Computed values

| Compound | Space group | Case | observed | Theory | Average volume per atom [Å³/atom] |
|---|---|---|---|---|---|
| cubic SrSnO3 | Pm-3m | at 7.5 GPa | SrSnO3 (Pnma) at ambient pressure: volume = 13.13 Å³/atom (diffraction) | PET-OMat-S (machine-learned potential) | 13.3 |
| wurtzite gallium antimonide | P63mc | - | - | MACE-MPA-0 (machine-learned potential) | 29.7 |